Simulation summary

r2SCAN predicts that monoclinic InSbO4 (No. 12) (remark: without LO-TO splitting) has a highest phonon wavenumber at q = 0 (without LO–TO splitting) of 891 cm^-1.

PBEsol predicts that trigonal Hf2GeN4 (No. 164) has a volume of 13.5 Å3/atom.

sX-LDA gives rhombohedral MgCN2 (No. 166) (-2.4% uniaxial strain along [11-20], other dimensions held) a computed minimum direct energy gap of 5.224 eV.

HSE06 gives trigonal BeZn3Te4 (No. 156) a computed minimum direct energy gap of 2.548 eV.

HSE06 predicts that RhCu4 (I4/m) has a computed band-gap energy of 0.00 eV.

r2SCAN predicts that YCuAg3Zn2 (Fmm2) has an average distance d_avg from Ag to the 11 nearest atoms of 2.866 Å.

GFN1-xTB (tight binding) predicts that tetragonal Sn4CGe3 (No. 115) (remark: without LO-TO splitting) has a highest phonon wavenumber at q = 0 (without LO–TO splitting) of 484 cm^-1.

LAK gives Al (Fm-3m) a DOS near E_F (about ±0.2 eV) of 0.338 states/eV per atom, an average electron speed at the Fermi level of 15.59 10⁵ m/s, a Drude plasma energy ħω_p averaged over directions of 12.35 eV and an orientationally averaged ρλ figure of merit of 5.460 10⁻¹⁶ Ω m². In experiments on Al (Fm-3m), the plasma energy is 12.5 eV (298 K, intraband Drude strength, optical) and the product of resistivity and mean free path is 7.6 10⁻¹⁶ Ω m² (single crystal, by Fuchs' model, residual resistivity against thickness).

HSE06 gives rhombohedral Pd3S2 (No. 155) a softest optical mode frequency at q = 0 (negative if unstable) of 112.7 cm^-1.

HSE06 predicts that tetragonal AgAl2AsSe2 (No. 119) has a computed minimum direct energy gap of 1.887 eV.

r2SCAN gives AuZn (P213) a volume of 15.9 Å3/atom. When AuZn (Pm-3m) is measured, the volume is 16.23 Å³/atom (diffraction).

r2SCAN predicts that tetragonal Al4NAs2Sb (No. 82) has a unit-cell edge length a of 5.482 Å, a lattice parameter c of 10.75 Å, a density of 4.045 g/cm³ and an average nearest-neighbor distance ⟨d_NN⟩ of 2.172 Å.

M06-SX predicts that orthorhombic TiRuIrPt (No. 47) has a DOS near E_F (about ±0.2 eV) of 0.371 states/eV per atom and an average electron speed at the Fermi level of 7.522 10⁵ m/s.

TASK gives trigonal GaAl3N4 (No. 156) (+1.5% uniaxial strain along [0001]) a computed minimum direct energy gap of 4.582 eV. In the lab, Al0.75Ga0.25N (alloy, wurtzite, P63mc) shows a band gap of 5.25 eV (film, 300 K, deep-UV photoluminescence).

GFN1-xTB (tight binding) gives tetragonal Pb3CdTe4 (No. 123) a softest optical mode frequency at q = 0 (negative if unstable) of 25.95 cm^-1.

PET-MAD-S 1.6 (machine-learned potential) gives orthorhombic Ba2Cl5 (No. 72) a Voigt–Reuss–Hill shear modulus of 18.23 GPa, a modulus of elasticity (Hill average) of 46.50 GPa, a ν_VRH of 0.275, a longitudinal acoustic velocity (polycrystalline average) of 3.940 km s⁻¹, a v_t (polycrystal) of 2.194 km s⁻¹ and a θ_D from the mean sound velocity of 238.7 K.